According to Stillinger-Weber (force field), ordered Cd0.8Zn0.2Se0.2Te0.8 (I-4m2) (ε_biax = -0.75% in the (001) plane) has a wavenumber of the lowest-lying optical phonon at the Brillouin zone centre (negative if imaginary) of 40.51 cm⁻¹.
According to DFT (r2SCAN), B4InN5 (Imm2) (P = 1.5 GPa) has an a-axis length of 2.702 Å, a b-axis length of 14.03 Å, a c lattice constant of 3.869 Å, a crystallographic density D_x of 5.166 g cm⁻³, an average nearest-neighbor distance of 1.623 Å and a minimum first-shell distance around In of 2.050 Å.
According to SCAN0, Mg2CdZnO4 (P-4m2) (at 4 GPa) has a calculated direct gap E_g,dir of 3.942 eV.
According to DFT (r2SCAN), HfN2V (P-6) has an electron-phonon resistivity at 300 K of 81.3 μΩ-cm.
At the PET-MAD-S 1.6 (machine-learned potential) level, L12 titanium trialuminide (Pm-3m) (ε_biax = +1% in the (001) plane) shows a mean atomic volume of 15.7 Å³ per atom.
At the DFT-PBEsol level, AgAlCu2S4 (I-42m) (remark: without LO-TO splitting) shows an ω_max(Γ) of 440 cm⁻¹.
According to PET-OMAD-S+D3(BJ) (machine-learned potential), CaCsH4Na (I4mm) has a mean atomic volume of 18.3 Å³ per atom.
According to DFT-PBEsol, ordered AlSb0.25P0.75 (P21) (at the lattice parameters of Al4SbAs3) (remark: without LO-TO splitting) has an ω_max(Γ) of 390 cm⁻¹.
According to r2SCAN-L, ordered AgSe0.75S0.25 (Pm) has a formation enthalpy of -0.07 eV/atom.
At the r2SCAN+SOC level, Ti4PtAg (P4/mmm) shows a mean atomic volume of 16.6 Å³ per atom.
At the optB88-vdW level, CuHf3Ru2 (P4/mmm) shows a D(E) averaged from about 0.2 eV below to about 0.2 eV above E_F of 0.531 states/eV per atom.
At the PBEsol+D3(BJ) level, B1 gallium(III) nitride shows a calculated bandgap energy of 0.55 eV. In the lab, GaN (2H, P63mc) shows a band gap of 3.44 eV (direct).
At the hybrid DFT (HSE06) level, Au2Ba4OS7Sr (Cm) (ε_biax = -1.5% in the (100) plane) shows a longest Ba–X distance (X = first-shell neighbor) of 3.498 Å.
At the DFT (r2SCAN) level, titanium ditelluride (TiTe2) (Fd-3m) shows an a-axis length of 11.10 Å, a crystallographic density D_x of 5.888 g cm⁻³ and an average nearest-neighbor distance of 2.781 Å. Experiment gives TiTe2 (CdI2 type, P-3m1) a density of 6.26 g/cm³ (X-ray diffraction).
At the r2SCAN+SOC level, Cs2PtS2 (Immm) shows a hole effective mass (harmonic mean over directions) of 1.213 m_0.
At the PET-MAD-S 1.6 (machine-learned potential) level, BaMg4Pb2Si (P4/mmm) shows a wavenumber of the lowest-lying optical phonon at the Brillouin zone centre (negative if imaginary) of 43.41 cm⁻¹.
According to hybrid DFT (HSE06), STO (SrTiO3) (P21/m) has a calculated direct gap E_g,dir of 5.938 eV. Experiment gives SrTiO3 (cubic perovskite, Pm-3m) a smallest direct gap of 3.77 eV (single crystal, 300 K, spectroscopic ellipsometry).
At the DFT-PBEsol level, bixbyite gallium(III) oxide (P = 4.5 GPa) (remark: without LO-TO splitting) shows an ω_max(Γ) of 715 cm⁻¹. Experiment gives Ga2O3 (β, C2/m) at ambient pressure a highest zone-centre phonon of 772 cm⁻¹ (298 K, Ag(10), highest Raman-active mode).
At the HISS level, Sr2YLaIr (P4/mmm) (remark: without LO-TO splitting) shows an ω_max(Γ) of 157 cm⁻¹.
According to hybrid DFT (HSE06), Al2Se4Te (I4/m) ((001) biaxial strain, ε_∥ = +2%, ε_⊥ = 0) has a calculated direct gap E_g,dir of 2.649 eV.
According to TM, AsBaBrMg (P4/nmm) has a hole effective mass (harmonic mean over directions) of 0.994 m_0.
At the MS1 level, ordered Ti0.5Hf0.5Ir (P4/mmm) shows a mean atomic volume of 15.7 Å³ per atom.
According to DFT-PBEsol, AuNi2Sn (I4/mmm) has an incompressibility of 172 GPa.
At the MACE-MPA-0 (machine-learned potential) level, ZrRhNiCu (Pmmm) (remark: without LO-TO splitting) shows an ω_max(Γ) of 236 cm⁻¹.